Calculated properties

When tetragonal Fe5Co2Ni in P42/mmc, tetragonal is calculated with r²SCAN, the total magnetic moment per atom is 2.32 μB/atom.
When hexagonal MnCo3 in P-6m2, hexagonal is calculated with HSE (remark: doubtful: it includes the strain energy of another functional's geometry), the E_form is 0.39 eV per atom.
When cubic Fr2KScCl6 in Fm-3m, cubic is calculated with GGA-PBEsol, the E_form is -2.12 eV per atom.
When tetragonal Pt4Cd3Al in I4/mmm, tetragonal is calculated with r²SCAN, the mass per unit volume is 14.52 g/cm3, the mean nearest-neighbour distance is 2.766 Å, the lattice parameter along the a axis is 4.170 Å and the average distance from the Pt site to its 13 nearest neighbors is 2.907 Å.
We ran r2SCAN+D3(BJ) on tetragonal CClN in I4mm, tetragonal (P = 1.5 GPa) and found that its c44 is -3.50 GPa.
When tetragonal Sc5InN6 in P4/mmm, tetragonal is calculated with LDA (remark: doubtful: it includes the strain energy of another functional's geometry), the E_form is -2.15 eV per atom.
Experimentally, Bi3S3O2 (I4/mmm) at ambient pressure has a volume of 20.31 Å³/atom (diffraction). We ran PET-OMAD-S+D3(BJ) (machine-learned potential) on tetragonal Bi3S3O2 in I4/mmm, tetragonal (P = 2 GPa) and found that its volume is 19.1 Å³/atom.
When orthorhombic YNiGe2 in Cmcm, orthorhombic is calculated with GGA-PBEsol, the near-Fermi-level density of states (DOS, window half-width ≈ 0.2 eV) is 0.410 states/eV per atom.